Simulation summary

[EAM (force field)] CoNi2Fe (I-4m2, #119) (remark: without LO-TO splitting): highest zone-center phonon frequency = 313 cm⁻¹
[GGA-PBEsol] ZrC (P63mc), -1% biaxial strain in the (0001) plane: strain normal to the (0001) plane = 1.702 %
[GGA-PBEsol] titanium difluoride (Fm-3m, #225): elastic Debye temperature = 561.5 K
[revTPSS] Na2HCl (R-3m), +2% biaxial strain in the (0001) plane: energy relative to the unstrained cell = 1.866 meV/atom, mean in-plane stress, positive in tension = 0.914 GPa
[revPBE] MnAu2 (I4/mmm): density of states within about 0.2 eV of the Fermi level = 0.329 states/eV per atom, mean Fermi velocity = 8.142 10⁵ m/s, spin polarisation near the Fermi level = -10.52 %, largest spin moment on one atom = 4.138 μB [measured: ordered moment 3.04 μB (tetragonal, for Mn, 290 K)]
[GGA-PBEsol] Ni2AuIn3 (Cccm), at 5 GPa: longest distance from Au to its first shell of neighbours = 2.704 Å, change in volume = -3.907 %
[MS2] cubic RbPbI3 (Pm-3m): bulk modulus = 17 GPa
[rev-vdW-DF2] Ge2Sc2Te5 (P-3m1, #164): lattice constant a = 4.168 Å, lattice constant c = 17.06 Å, density = 5.649 g/cm³, mean distance to the nearest neighbour = 2.915 Å, shortest distance from Ge to its first shell of neighbours = 2.962 Å, longest distance from Ge to its first shell of neighbours = 2.991 Å
[r²SCAN] Ca2Cr2O5 (Pbam, #55), -1% (001) biaxial strain (remark: not the ground state): net magnetic moment = 0.7 μB per atom
[MACE-MPA-0 (machine-learned potential)] hcp rhodium (P63/mmc, #194): volume = 14 Å³ per atom [measured: Rh (Fm-3m): volume 13.75 Å³/atom (diffraction)]
[GGA-PBE] Ti3N2O3 (Cm), -0.5% biaxial strain in the (010) plane: energy relative to the unstrained cell = 0.600 meV/atom, mean in-plane stress, positive in tension = -1.426 GPa
[GGA-PBE] Ba2ZrTiO6 (Fm-3m, #225), pressure: 5 GPa: mean electronic relative permittivity = 5.627
[GGA-PBEsol] TiNbO4 (I-4m2, #119), +3% uniaxial deformation along [001]: calculated band gap = 0.0 eV
[GGA-PBEsol] InGa2B2P5 (I-4m2, #119): lattice constant a = 3.578 Å, lattice constant c = 26.85 Å, density = 4.163 g/cm³, mean distance to the nearest neighbour = 2.179 Å, shortest distance from P to its first shell of neighbours = 2.068 Å, longest distance from P to its first shell of neighbours = 2.311 Å
[PBE+U] CoTeO4 (P21/c, #14): formation energy = -1.5 eV per atom
[HSE06@PBE] Mg5Cd3S8 (P222, #16), +0.5% uniaxial deformation along [100]: calculated band gap = 3.4 eV
[GLLB-SC] InGaAl4Sb6 (P3m1, #156): hole mass (harmonic mean over directions) = 0.190 m_e
[r²SCAN] GaAl5P3As3 (P3m1), -2% biaxial strain in the (0001) plane: hole mass (harmonic mean over directions) = 0.332 m_e, energy relative to the unstrained cell = 10.46 meV/atom, mean in-plane stress, positive in tension = -3.979 GPa
[DFT-LDA] PtNiGeSi (P21), -2.25% uniaxial strain along [100]: calculated band gap = 0.0 eV
[r²SCAN] ZrTi6PtSi8 (Pm, #6): shortest distance from Pt to its first shell of neighbours = 2.458 Å, longest distance from Pt to its first shell of neighbours = 2.929 Å
[GGA-PBEsol] beta-K2SO4-type barium orthosilicate, -1.5% (010) biaxial strain: mean electron effective mass = 0.56 electron masses
[Stillinger-Weber (force field)] Zn3S2Te (I-4m2, #119), -4.5% (001) biaxial strain: energy relative to the unstrained cell = 39.86 meV/atom, mean in-plane stress, positive in tension = -5.800 GPa
[PBE+D3(BJ)] Sn2S3Se (Cm), -0.75% biaxial strain in the (100) plane: lattice constant a = 13.43 Å, lattice constant b = 3.688 Å, lattice constant c = 6.374 Å, density = 4.927 g/cm³, mean distance to the nearest neighbour = 2.599 Å, shortest distance from Se to its first shell of neighbours = 2.687 Å
[GGA-PBEsol] In2GeHfO7 (Cm, #8), -3% (001) biaxial strain: mean electron effective mass = 0.37 electron masses